DFT results

We ran r²SCAN+rVV10 shifted to the HSE06 gap on CuK2Br3 (Pnma) and found that its direct absorption onset at α = 1 μm⁻¹ is 3.78 eV, its calculated blueshift of the absorption onset from the bandgap is 0.05 eV, its direct absorption onset at α = 10 μm⁻¹ is 4.68 eV, its absorption coefficient at 589 nm from direct transitions is 0.00 per μm and its η_max of an ideal 0.5 μm thick solar cell (direct transitions only) is 0.3 %.
When Sr13Y6F43 (R3) is calculated with DFT (r2SCAN), the mean Bader charge on strontium atoms is 1.73 e, the mean Bader charge on yttrium atoms is 2.32 e and the mean Bader charge on fluorine atoms is -0.85 e.
We ran r²SCAN+rVV10 on the 237Np Mössbauer spectrum of K2BaNpSe4 (P2/m) and found that its δ(Np) relative to NpAl2 is 2 mm/s.
When CaLaAsTe (R3m) is calculated with r²SCAN+rVV10 shifted to the HSE06 gap, the static refractive index n(0) is 2.91, the ion-clamped dielectric constant is 8.45, the index of refraction at 589 nm is 3.79, the optical birefringence (λ → ∞) is 0.074, the birefringence (λ = 589 nm) is 0.016 and the direct absorption onset at α = 1 μm⁻¹ is 1.94 eV.
We ran DFT (r2SCAN) on Ta2Se2S (P21/m) (remark: metallic, and in good metals electrons carry most of the heat) and found that its bulk modulus divided by modulus of rigidity is 1.59, its longitudinal wave velocity is 4.07 km/s, its v_t is 2.38 km/s, its v_m is 2.64 km/s, its Debye temperature θ_D is 292 K and its minimum phonon thermal conductivity is 0.68 W/m·K.
When CdHgKCl5 (C2/c) is calculated with r²SCAN+rVV10, the energy above hull (E_hull) is 50 meV per atom, the E_coh per atom is 2.60 eV/atom, the mass density is 3.91 g/cm^3 and the formation energy with SOC is -1.401 eV/atom.
When Bi4AuPd5 (I4) is calculated with DFT (r2SCAN), the unscreened Drude plasma energy is 4.47 eV, the quasi-static Q_LSPR (−ε_1/ε_2) at 633 nm is 0.59, the solar absorptance of an opaque sample is 29 %, the visible light transmittance of a 10 nm film is 18 %, the hyperbolic spectral bandwidth Δ(ħω) is 0.00 eV and the average interband dielectric loss factor ε″ over the 800–2500 nm band is 60.
We ran DFT (r2SCAN) on GaFe5Ta2B2 (P4/mbm) and found that its atomic volume is 11.1 Å³ per atom.
We ran r²SCAN+rVV10 on C32H26Mn2N4O10 (P-1) and found that its average spin moment per Mn atom including induced moments is 5 μ_B.
When BiK9P4S16 (P21212) is calculated with r²SCAN+rVV10, the average QTAIM atomic volume of K is 21.3 Å^3, the average QTAIM atomic volume of Bi is 22.5 Å^3, the average QTAIM atomic volume of P is 10.0 Å^3 and the average QTAIM atomic volume of S is 32.4 Å^3.
We ran DFT (r2SCAN) on Pd5NiTe (P4/mmm) and found that its calculated electronic band gap is 0.00 eV.
When AuBi3S5 (C2/m) is calculated with r²SCAN+rVV10, the elastic stiffness C46 is -1.7 GPa.
When Zn2Au2Sr3P4 (P-3m1) is calculated with hybrid DFT (HSE06), the calculated electronic band gap E_g with SOC included is 0.00 eV.
We ran r²SCAN+rVV10 on BaGa2Te4 (P4/nbm) and found that its atomic volume is 34.7 Å³ per atom.
We ran r²SCAN+rVV10 on C14H14F3NO2 (P-1) and found that its mean Bader charge on carbon atoms is 0.32 e, its mean Bader charge on hydrogen atoms is 0.09 e, its mean Bader charge on oxygen atoms is -1.23 e, its mean Bader charge on nitrogen atoms is -1.25 e and its mean Bader charge on fluorine atoms is -0.68 e.
When CoRhSb2 (P-3m1) is calculated with DFT (r2SCAN), the principal EFG component V_zz at the Co site is -0.95 ×10²¹ V/m², the EFG asymmetry parameter η at the Co site is 0.44, the magnitude of the Co quadrupole coupling constant is 9.61 MHz, the highest-frequency Co NQR line is 2.02 MHz, the principal EFG component V_zz at the Rh site is -4.62 ×10²¹ V/m² and the EFG asymmetry parameter η at the Rh site is 0.01.
When CoMn2 (Imma) is calculated with r²SCAN+SOC, the MAE/V is 0.30 MJ/m³, the E_MAE is 0.024 meV per magnetic atom, the μ₀H_a is 0.49 T, the magnetic hardness parameter κ is 0.40, the upper limit of the energy product is 408 kJ/m³ and the spin magnetisation is 1.53 T.
We ran DFT (r2SCAN) on Zn5NiTi6 (Immm) and found that its plasma energy ħω_p is 1.55 eV, its Fermi-surface rms average of v_F is 1.58 ×10⁵ m/s, its ρ·λ is 36.5 ×10⁻¹⁶ Ω m², its smallest intraband plasma frequency is 1.38 eV, its plasma frequency along the direction where it is highest is 1.70 eV and its ρλ product along the best axis is 31.7 ×10⁻¹⁶ Ω m².
When In2VBr5 (Fmm2) is calculated with hybrid DFT (HSE06), the magnitude of the largest V magnetic moment within atomic spheres is 1.77 μ_B.
When FeMnV6 (I4/mmm) is calculated with DFT (r2SCAN), the D(E_F) is 0.70 per eV per atom.
We ran DFT (r2SCAN) on Cm2B4O9 (P-1) and found that its atomic volume is 9.8 Å³ per atom.
When RhCoZrMg (F-43m) is calculated with DFT (r2SCAN), the magnetic moment is 0.00 Bohr magnetons per atom.
When NiSO4 (P21/m) is calculated with r²SCAN+U+rVV10, the energy above hull (E_hull) is 122 meV per atom and the mass density is 3.75 g/cm^3. Experimentally, NiSO4 (orthorhombic, Cmcm) has a density of 4.01 g/cm³ (298 K).
We ran DFT (r2SCAN) on hilgardite-3A (Ca2B5O9Cl·H2O) (P1) and found that its Cl 3p orbital occupancy per atom is 5.7 and its barycentre of the filled part of the Cl 3p band referenced to the valence band edge E_v is -1.48 eV.
When Pa2BaS6 (P-31m) is calculated with r²SCAN+rVV10, the atomic volume is 30.1 Å³ per atom.
When ScNi3P2 (C2/m) is calculated with DFT (r2SCAN), the ρλ product along the least favorable axis is 32.6 ×10⁻¹⁶ Ω m².
We ran DFT (r2SCAN) on AlPt2Si (P21/m) and found that its plasma energy ħω_p is 6.42 eV, its Fermi-surface rms average of v_F is 9.21 ×10⁵ m/s, its ρ·λ is 11.7 ×10⁻¹⁶ Ω m², its smallest intraband plasma frequency is 5.37 eV, its plasma frequency along the direction where it is highest is 7.49 eV and its ρλ product along the best axis is 8.42 ×10⁻¹⁶ Ω m².
When BiMg2MnO6 (Cmcm) is calculated with r²SCAN+U, the electron effective mass m* is 12.00 m₀.
We ran r²SCAN+rVV10 on SnAl2Se4 (Cccm) and found that its splitting of the top two valence bands is 0.30 eV.
When Ir3MgBa4O12 (R-3m) is calculated with hybrid DFT (HSE06), the magnitude of the largest Ir magnetic moment within atomic spheres is 0.92 μ_B and the magnitude of the largest O magnetic moment within atomic spheres is 0.19 μ_B.
When FeK2Se2 (Ibam) is calculated with r²SCAN+rVV10, the hole effective mass along the c axis is 8.1 m₀.
When cubic WNiSr2O6 is calculated with GW (G0W0 from r²SCAN), the calculated minimum vertical gap between the valence and conduction bands is 3.67 eV, the calculated electronic band gap E_g with SOC included is 3.60 eV, the spectral weight of the quasiparticle peak at the VBM is 0.67 and the quasiparticle renormalization factor Z at the CBM is 0.77. In experiments on WNiSr2O6 (I4/m), the band gap is 3.3 eV (powder, UV-vis diffuse reflectance) and the optical gap is 3.17 eV (from a Tauc plot for direct transitions, at room temperature, by diffuse reflectance, on a powder).